DFT results

α-Si3N4 by HSE06@PBE → theoretical direct band gap 6.161 eV; vs experiment: optical gap = 5.6 eV (powder, diffuse reflectance edge)
MoAlN2 (P4/mmm, #123) by PET-OMAD-S (machine-learned potential) (remark: without LO-TO splitting) → maximum zone-center phonon frequency (no LO-TO splitting) 567 cm^-1
La2ScAlO6 (I4/m, #87) by MS2 → theoretical E_gap 3.73 eV
ordered Sb2S1.5Te1.5 (P2/m, #10) by r2SCAN+D3(BJ) → volume per atom 28.5 Å³/atom
Ga5AlP6 (R3, #146) by HSE06@PBE → theoretical E_gap 2.25 eV
L12 MnPt3 (Pm-3m) by PBE → volume per atom 15.2 Å³/atom; vs experiment: volume = 14.83 Å³/atom (diffraction)
NiFe (C2/m), +1.6% uniaxial strain along [001], other dimensions held by WC → net magnetization 1.63 μB/atom; vs experiment: unstrained Fe0.5Ni0.5 (alloy, Fm-3m): saturation moment per atom = 1.65 μB (magnetisation)
Pd2Ni5 (Immm, #71) by optB88-vdW → net magnetization 0.57 μB/atom